## ordered In$_{0.5}$Al$_{0.5}$N (Pmc2$_1$, no. 26)
r²SCAN+rVV10 results
computed bandgap: 1.77 eV
expt.: In0.5Al0.5N (alloy, wurtzite, P63mc): optical gap 2.56 eV (film, sputtered on sapphire, degenerate n-type 10^20-10^21 cm-3, Burstein-Moss shifted)

## HgCl (P21/c), start: r²SCAN
GW (G0W0 from r²SCAN) results
computed bandgap: 4.21 eV
expt.: HgCl (I4/mmm): band gap 3.5 eV

## Rb$_2$NiP$_2$ (Immm, no. 71)
r²SCAN results
computed bandgap: 0.00 eV

## γ-silver monoiodide
HSE results
computed bandgap: 2.51 eV
expt.: band gap 2.8 eV (zincblende)

## RbZnGaAs$_2$ (I-4m2, no. 119)
r²SCAN results
computed bandgap: 0.00 eV

## PbBiO2I2 (P4/mmm)
r²SCAN+rVV10 results
computed bandgap: 0.41 eV

## WTe$_2$Cl$_4$ (Cm, no. 8)
r²SCAN+D4 results
computed bandgap: 0.64 eV

## C$_5$H$_2$NCl$_5$ (P1, no. 1)
r²SCAN+rVV10 results
computed bandgap: 3.30 eV

## CaPbO3 (Pnma)
HSE results
computed bandgap: 1.71 eV

## Lu$_3$Pt$_3$AlSi$_2$ (P-62m, no. 189)
GGA-PBE results
computed bandgap: 0.00 eV

## FeC$_2$N$_4$H$_2$ (Pnnm, no. 58)
r²SCAN+rVV10 results
computed bandgap: 0.83 eV

## ordered RbIn$_{0.5}$Ga$_{0.5}$H$_2$ (C2/m, no. 12)
HSE results
computed bandgap: 1.50 eV

## defect chalcopyrite zinc indium telluride
HSE06 with spin-orbit coupling results
computed bandgap: 1.38 eV
expt.: band gap 1.4 eV (roughly, a direct gap, at an unstated temperature, by optical absorption)

## Na2Zn3Te4 (Ibam)
HSE results
computed bandgap: 1.86 eV

## Zn2NCl (Pna21)
HSE results
computed bandgap: 3.52 eV
expt.: band gap 3.21 eV

## La2Se3 (P-3m1)
DD-r²SCANH with spin-orbit coupling results
computed bandgap: 2.88 eV
expt.: La2Se3 (I-43d): band gap 2.3 eV